Task: estimate the PBEsol result for Co₆GeV in P4/mmm (biaxial ε_∥ = -1.5%, (001) plane).
Answer: lattice parameter a 3.499 Å, c lattice constant 6.945 Å, crystallographic density D_x 9.318 g/cm³, mean nearest-neighbour (NN) spacing 2.454 Å, distance from cobalt to the closest atom in its first coordination shell 2.448 Å and longest Co bond length in the first coordination shell 2.482 Å

Task: estimate the HSE06 result for CsFrH₂Pt in P4/mmm.
Answer: lattice parameter a 4.530 Å, c lattice constant 13.51 Å, crystallographic density D_x 6.624 g/cm³ and mean nearest-neighbour (NN) spacing 2.285 Å

Q: What does r²SCAN give for LaMnP₂Ru in I4̄m2?
A: The lattice parameter a is 3.992 Å, the c lattice constant is 10.62 Å, the crystallographic density D_x is 7.003 g/cm³ and the mean nearest-neighbour (NN) spacing is 2.461 Å.

Experiment gives MnS (Fm-3m) a density of 4 g/cm³.
Task: estimate the r²SCAN result for MnS in I4̄m2.
Answer: lattice parameter a 3.948 Å, c lattice constant 5.470 Å, crystallographic density D_x 3.388 g/cm³ and mean nearest-neighbour (NN) spacing 2.402 Å

Q: What does r²SCAN give for MgS₂Sn in Pmmm?
A: The lattice parameter a is 3.827 Å, the cell parameter along the b axis is 5.614 Å, the c lattice constant is 11.89 Å, the crystallographic density D_x is 4.039 g/cm³ and the mean nearest-neighbour (NN) spacing is 2.680 Å.

Task: estimate the r²SCAN result for B5AlP5As in P3m1 (+1.5% uniaxial strain along [11-20]).
Answer: lattice parameter a 3.317 Å, c lattice constant 16.78 Å, crystallographic density D_x 3.200 g/cm³, mean nearest-neighbour (NN) spacing 2.013 Å, distance from aluminum to the closest atom in its first coordination shell 2.214 Å and longest Al bond length in the first coordination shell 2.375 Å

Measurements on KP3Zn4 (R-3m) find a = 4.045, c = 34.184 Å (200 K, diffraction).
Q: What does PBEsol give for KP₃Zn₄ in R3̄m?
A: The lattice parameter a is 3.994 Å, the c lattice constant is 33.80 Å, the crystallographic density D_x is 4.199 g/cm³ and the mean nearest-neighbour (NN) spacing is 2.478 Å.

Task: estimate the PBEsol result for Ca2Co3Ag in R-3m.
Answer: lattice parameter a 5.000 Å, c lattice constant 13.54 Å, crystallographic density D_x 6.199 g/cm³ and mean nearest-neighbour (NN) spacing 2.684 Å

Task: estimate the r2SCAN+D3(BJ) result for Pt₅Se₆Te₄ in P3̄m1 (uniaxially strained by -0.75% along [11̄00]).
Answer: lattice parameter a 3.850 Å, c lattice constant 25.82 Å, crystallographic density D_x 9.771 g/cm³, mean nearest-neighbour (NN) spacing 2.582 Å, distance from selenium to the closest atom in its first coordination shell 2.539 Å and longest Se bond length in the first coordination shell 2.575 Å

In the lab, PdSi (Pnma) shows a = 5.65, b = 3.4, c = 6.15 Å (powder, X-ray diffraction, on the paper's own axes). In the lab, unstrained PdSi (MnP type, Pnma) shows a density of 7.693 g/cm³ (X-ray density).
Q: What does r²SCAN give for MnP-type PdSi (uniaxially strained by +2.25% along [010])?
A: The lattice parameter a is 5.547 Å, the cell parameter along the b axis is 3.543 Å, the c lattice constant is 6.062 Å, the crystallographic density D_x is 7.499 g/cm³, the mean nearest-neighbour (NN) spacing is 2.433 Å and the distance from palladium to the closest atom in its first coordination shell is 2.433 Å.

Q: What does r2SCAN+D3(BJ) give for C18H10Cl2N2O4 in P21/c (at 1.5 GPa)?
A: The lattice parameter a is 12.06 Å, the cell parameter along the b axis is 3.485 Å, the crystallographic density D_x is 1.945 g/cm³, the mean nearest-neighbour (NN) spacing is 1.200 Å, the distance from carbon to the closest atom in its first coordination shell is 1.077 Å and the longest C bond length in the first coordination shell is 1.529 Å.

Q: What does r²SCAN give for Al₂Ga₄PSb₅ in P3m1 (uniaxially strained by +2.25% along [11̄00])?
A: The lattice parameter a is 4.315 Å, the c lattice constant is 21.00 Å, the crystallographic density D_x is 4.838 g/cm³, the mean nearest-neighbour (NN) spacing is 2.587 Å, the distance from antimony to the closest atom in its first coordination shell is 2.632 Å and the longest Sb bond length in the first coordination shell is 2.688 Å.